{"formula": "Ba4Nb14O23", "sg": "Cmmm", "xc": "r2SCAN", "ρ [g cm⁻³]": 6.83, "energy relative to competing phases [meV atom⁻¹]": -2, "energy of cohesion [eV atom⁻¹]": 6.74, "D(E_F) [per eV per atom]": 0.24}
{"formula": "KTiON", "sg": "Pbca", "xc": "r2SCAN", "enthalpy of formation [eV atom⁻¹]": -2.00}
{"formula": "Mg9Zn8Mn8O25", "sg": "I4/mmm", "xc": "r2SCAN", "enthalpy of formation [eV atom⁻¹]": -2.15}
{"formula": "PuO2(SO4)", "sg": "P-1", "xc": "r2SCAN+rVV10", "remark": "the magnetic order is undecided", "largest site-resolved magnetic moment [Bohr magnetons]": 1.62, "magnetic polarization J [T]": 0.21, "E(lowest non-FM order) − E(FM) [meV per magnetic atom]": 0.0}
{"formula": "In4Se3S3", "sg": "I4_1md", "xc": "r2SCAN+rVV10", "enthalpy of formation [eV atom⁻¹]": -0.71}
{"formula": "PbCe2ThGe4O16", "sg": "C2", "xc": "r2SCAN", "incompressibility [GPa]": 166}
{"formula": "Ba2HgSe2", "sg": "P4_2/mcm", "case": "V_Se⁰, Se-rich", "xc": "r2SCAN+rVV10", "energy of formation [eV]": 3.89}
{"formula": "Ni3SnN", "sg": "Pm-3m", "xc": "r2SCAN", "ρ [g cm⁻³]": 8.87, "energy of cohesion [eV atom⁻¹]": 4.41, "D(E_F) [per eV per atom]": 0.727}
{"formula": "LaCdON", "sg": "R-3m", "xc": "r2SCAN", "mean atomic volume [A^3/atom]": 16.3}
{"formula": "Gd2Bi4O9", "sg": "I4/m", "xc": "HSE06", "theoretical band gap [eV]": 2.98}
{"formula": "RbNaSnGeO5", "sg": "P21/c", "case": "(110) surface", "xc": "r2SCAN", "surface energy [J/m²]": 0.50}
{"formula": "LuWO4Cl (10-1) surface", "sg": "P-1", "xc": "r2SCAN", "E_vac − E_VBM [eV]": 7.29}
{"formula": "Rb3Ag2H4I4F5", "sg": "P-42m", "xc": "r2SCAN", "incompressibility [GPa]": 17}
{"formula": "Er4Os7Ge6", "sg": "Im-3m", "xc": "r2SCAN", "modulus of rigidity (G) [GPa]": 96, "elastic modulus (E) [GPa]": 247}
{"formula": "CsBiO(SO4)", "sg": "P-1", "xc": "HSE06", "theoretical band gap [eV]": 5.08}
{"formula": "ScZrCo2Si2", "sg": "P21/m", "xc": "r2SCAN", "ρ [g cm⁻³]": 5.83, "energy relative to competing phases [meV atom⁻¹]": -8, "energy of cohesion [eV atom⁻¹]": 5.56, "D(E_F) [per eV per atom]": 0.23}
{"formula": "PrBi8Fe7(BO3)16", "sg": "P1", "xc": "r2SCAN+U", "mean atomic volume [A^3/atom]": 11.1}
{"formula": "Ba4Ta2Se9", "sg": "C2/c", "xc": "r2SCAN", "mean atomic volume [A^3/atom]": 31.7}
{"formula": "BN", "sg": "R3m", "xc": "HSE06", "mean atomic volume [A^3/atom]": 5.8, "lab value": "BN (F-43m): volume = 5.91 Å³/atom (diffraction)"}
{"formula": "Li3SbS4", "sg": "I-42m", "xc": "r2SCAN+rVV10", "ρ [g cm⁻³]": 2.62, "energy relative to competing phases [meV atom⁻¹]": -18, "energy of cohesion [eV atom⁻¹]": 3.48}
{"formula": "Ba12Sr5PtU6O36", "sg": "P-1", "xc": "HSE06", "theoretical band gap [eV]": 3.24}
{"formula": "TiTa2W5In", "sg": "P4/nmm", "xc": "r2SCAN", "mean atomic volume [A^3/atom]": 17.2}
{"formula": "LaCdPSe", "sg": "P3m1", "xc": "DD-r2SCANH with spin-orbit coupling", "DD-r²SCANH direct–fundamental gap difference E_g,dir − E_g [eV]": 0.47}
{"formula": "Sc3GaO6", "sg": "Ia-3", "xc": "HSE06", "theoretical band gap [eV]": 4.42}
{"formula": "Bi2SiS4", "sg": "Ccce", "xc": "r2SCAN+rVV10", "magnetization M [Bohr magnetons per atom]": 0.00}
{"formula": "Ca3Mg21Ti4O32", "sg": "Cmmm", "case": "(110) surface", "xc": "r2SCAN", "surface energy [J/m²]": 0.93}
{"formula": "NaBi2FeO6", "sg": "R3", "xc": "r2SCAN+U+rVV10", "mean atomic volume [A^3/atom]": 13.3}
{"formula": "Mg8Rh5 (111) surface", "sg": "Fd-3m", "xc": "r2SCAN", "surface energy [J/m²]": 1.28}
{"formula": "Sc8Pt24B", "sg": "P6_3mc", "xc": "r2SCAN", "incompressibility [GPa]": 214}
{"formula": "AgCd2InSe4", "sg": "I-42m", "xc": "r2SCAN", "mean atomic volume [A^3/atom]": 28.5}
{"formula": "Sr3Rh2", "sg": "P4/mbm", "xc": "r2SCAN", "largest site-resolved magnetic moment [Bohr magnetons]": 0.19, "magnetic polarization J [T]": 0.03, "spin polarization ratio at the Fermi energy (absolute value) [%]": 6, "E(lowest non-FM order) − E(FM) [meV per magnetic atom]": 21}
{"formula": "GaGeSe", "sg": "R-3m", "xc": "r2SCAN+rVV10", "incompressibility [GPa]": 39}